{"formula": "LaY2O4", "sg": "R-3m, rhombohedral", "xc": "r²SCAN", "crystal density [g/cm^3]": 6.16, "formation energy with respect to competing phases [meV/atom]": 104, "E_coh per atom [eV per atom]": 6.90, "D(EF) [per eV per atom]": 0.23}
{"formula": "ScTa2C3", "sg": "C2/m, monoclinic", "xc": "r²SCAN", "formation energy from the elements [eV per atom]": -0.83}
{"formula": "ordered HgAl2Ge0.5Si0.5As4", "sg": "Pm, monoclinic", "xc": "r²SCAN+rVV10", "bulk modulus B [GPa]": 73}
{"formula": "Zr4Cd2GaN2", "sg": "R3m, rhombohedral", "xc": "r²SCAN", "crystal density [g/cm^3]": 7.31, "formation energy with respect to competing phases [meV/atom]": 69, "E_coh per atom [eV per atom]": 5.17, "D(EF) [per eV per atom]": 0.37}
{"formula": "KLiSn2", "sg": "I41/acd", "xc": "LDA", "shear modulus G [GPa]": 6, "Young's modulus [GPa]": 15}
{"formula": "RbK2Sc9Te12", "sg": "C2/m", "xc": "r²SCAN+rVV10", "crystal density [g/cm^3]": 5.02, "formation energy with respect to competing phases [meV/atom]": 1, "E_coh per atom [eV per atom]": 4.37, "D(EF) [per eV per atom]": 0.36}
{"formula": "K2Na2TlHg2VS8", "sg": "P2", "xc": "r²SCAN+rVV10", "shear modulus G [GPa]": 11, "Young's modulus [GPa]": 29}
{"formula": "Ba3HfSnSe4S3", "sg": "P6_3, hexagonal", "xc": "HSE", "calculated energy band gap [eV]": 0.76}
{"formula": "HfTiRu2", "sg": "Fm-3m", "xc": "r²SCAN", "bulk modulus B [GPa]": 217}
{"formula": "BaAgP", "sg": "P6_3/mmc, hexagonal", "xc": "r²SCAN", "average volume per atom [Å³/atom]": 26.2, "experiment": "volume 25.76 Å³/atom (diffraction)"}
{"formula": "Ca4NiAu7 (101) surface", "sg": "Pm, monoclinic", "case": "no spin", "xc": "r²SCAN", "surface formation energy [J m-2]": 0.75}
{"formula": "Sc4TiGe3 (0001) surface", "sg": "P-31m, trigonal", "xc": "RPBE", "N adsorption energy (RPBE) [eV]": -2.22}
{"formula": "defect chalcopyrite ZnIn2Se4", "xc": "r²SCAN+rVV10", "crystal density [g/cm^3]": 5.40, "formation energy with respect to competing phases [meV/atom]": -20, "E_coh per atom [eV per atom]": 3.26, "experiment": "density 5.36 g/cm³ (defect chalcopyrite, 298 K)"}
{"formula": "Fr3SbTe3", "sg": "R3m, rhombohedral", "xc": "r²SCAN+D4", "bulk modulus B [GPa]": 11}
{"formula": "anatase HfO2", "sg": "I41/amd", "case": "(101) surface", "xc": "r²SCAN", "VBM depth below vacuum [eV]": 7.48}
{"formula": "RbNaLiTlF6", "sg": "P2_1, monoclinic", "xc": "HSE", "calculated Eg^dir [eV]": 5.15, "calculated band gap including spin-orbit coupling [eV]": 5.10}
{"formula": "KSiF5 (010) surface", "sg": "Cm, monoclinic", "xc": "r²SCAN+rVV10", "surface formation energy [J m-2]": 0.23}
{"formula": "YBiO4", "sg": "Cmmm, orthorhombic", "xc": "r²SCAN+rVV10", "calculated energy band gap [eV]": 0.67}
{"formula": "Cs11La13N2Se3S20", "sg": "Pm, monoclinic", "xc": "r²SCAN", "formation energy from the elements [eV per atom]": -2.10}
{"formula": "TlAl7Cr7GeSb8O48", "sg": "C2, monoclinic", "xc": "r²SCAN+U", "formation energy from the elements [eV per atom]": -2.17}
{"formula": "Ba2GaSbO6", "sg": "Fm-3m", "xc": "HSE", "calculated energy band gap [eV]": 2.14}
{"formula": "Ba3Mg2Sc2As2O5 (101) surface", "sg": "I4/mmm, tetragonal", "xc": "r²SCAN", "VBM depth below vacuum [eV]": 2.85}
{"formula": "Ti7N8", "sg": "R3m, rhombohedral", "xc": "r²SCAN", "crystal density [g/cm^3]": 4.98, "formation energy with respect to competing phases [meV/atom]": 37, "E_coh per atom [eV per atom]": 6.56, "D(EF) [per eV per atom]": 0.33}
{"formula": "Mg2ZnBN3", "sg": "P63/mmc", "xc": "HSE", "calculated Eg^dir [eV]": 2.10}
{"formula": "ordered WTeSe0.5S0.5", "sg": "P2_1, monoclinic", "xc": "HSE", "calculated energy band gap [eV]": 0.00}
{"formula": "MgHfO3 (0001) surface", "sg": "R-3, rhombohedral", "xc": "r²SCAN", "VBM depth below vacuum [eV]": 6.05}
{"formula": "zinc-blende CaTe", "xc": "G₀W₀@r²SCAN (with r²SCAN's spin-orbit coupling added)", "calculated Eg^dir (G0W0+SOC) [eV]": 4.51, "calculated energy of the minimum direct gap above Eg in G₀W₀ with SO coupling [eV]": 0.00}
{"formula": "Cr2Zr2TiO12", "sg": "C2/c", "xc": "r²SCAN", "crystal density [g/cm^3]": 2.84, "formation energy with respect to competing phases [meV/atom]": 44, "E_coh per atom [eV per atom]": 6.03}
{"formula": "BiNiSe", "sg": "Pmn2_1, orthorhombic", "xc": "r²SCAN+rVV10", "average volume per atom [Å³/atom]": 20.5}
{"formula": "Zr2ON2 (100) surface", "sg": "Fddd, orthorhombic", "xc": "r²SCAN", "VBM depth below vacuum [eV]": 4.31}
{"formula": "Co8OsO4(SO4)7", "sg": "Cmm2, orthorhombic", "xc": "r²SCAN+U", "crystal density [g/cm^3]": 4.24}
{"formula": "WRh", "sg": "Pmma, orthorhombic", "xc": "GGA-PBEsol", "bulk modulus B [GPa]": 320}